Simulation summary

formula & symmetry & case & theory & remark & result & expt. \\
\hline
CrC (chromium monocarbide) & Fm-3m, #225 & - & r²SCAN+SOC & - & density of electronic states g(E) within roughly 0.4 eV on either side of the Fermi level 0.549 states/eV per atom; largest atomic spin magnetic moment 2.162 Bohr magnetons; largest single-atom μ_orb (magnitude) 0.022 Bohr magnetons & - \\
Sc3RuRh2Ga3 & P-62m, #189 & - & DFT-r2SCAN & - & calculated bandgap energy 0.00 eV & - \\
AgZn2InSe4 & I-42m & - & SevenNet-0 (machine-learned potential) & - & stiffness matrix element C44 18.29 GPa; VRH Poisson's ratio 0.367; polycrystalline longitudinal elastic wave velocity vl 3.554 km/s; vt (polycrystal) 1.631 km/s; Debye temperature derived from elastic moduli 184.0 K & - \\
RbGaH4 & F-43m, #216 & - & DFT-r2SCAN & - & volume per atom 17.9 Å^3/atom & - \\
NbTaCo & Imma, #74 & - & DFT-PBEsol & - & lowest optical-branch frequency at the BZ center (negative for an imaginary mode) -46.68 cm^-1 & - \\
PtTeBr2 & P21/m, #11 & at the lattice parameters of PtTeCl2 & rev-vdW-DF2 & doubtful: it relaxed to a cell whose proportions differ from the given one's by over 8% & calculated bandgap energy 0.86 eV & - \\
CdNi2AuN & P4/mmm, #123 & - & DFT-r2SCAN & - & theoretical density 11.13 g/cm³; mean distance to the closest neighbouring atom 2.137 Å; unit-cell parameter a 3.818 Å; c lattice constant 4.512 Å; average Cd-site bond length (2 nearest neighbors) 2.256 Å & - \\
ordered Mg0.2Zn0.8S0.6Se0.4 & R3m, #160 & - & r²SCAN+D3(BJ)-ATM & - & mean clamped-ion dielectric constant 5.395; static refractive index n(0) averaged over directions 2.323; birefringence (ne − no) -0.029 & - \\
Zr4CoPd & P4/mmm & - & DFT-PBEsol & - & heat of formation -0.34 eV/atom & - \\
FePt (iron platinum) & Fddd, #70 & - & DFT-r2SCAN & - & volume per atom 14.0 Å^3/atom & FePt (P4/mmm): volume = 13.70 Å³/atom (diffraction) \\
ICl (iodine monochloride) & P21/c, #14 & - & rVV10 & - & lowest optical-branch frequency at the BZ center (negative for an imaginary mode) 27.08 cm^-1 & - \\
RuRhAu2 & I-4m2 & - & SevenNet-0 (machine-learned potential) & - & volume per atom 16.0 Å^3/atom & - \\
La2IBr5 & Cm & - & HSE06+D3(BJ) & - & calculated bandgap energy 3.46 eV & - \\
Ir3Ga & Cmmm & - & DFT-r2SCAN & - & volume per atom 14.2 Å^3/atom & - \\
NiN & F-43m & - & DFT-HSE06 & without LO-TO splitting & maximum zone-center phonon frequency (no LO-TO splitting) 560 cm^-1 & - \\
MgYAuGa & F-43m, #216 & +2% strain along [110], no Poisson relaxation & DFT-r2SCAN & without LO-TO splitting & maximum zone-center phonon frequency (no LO-TO splitting) 211 cm^-1 & - \\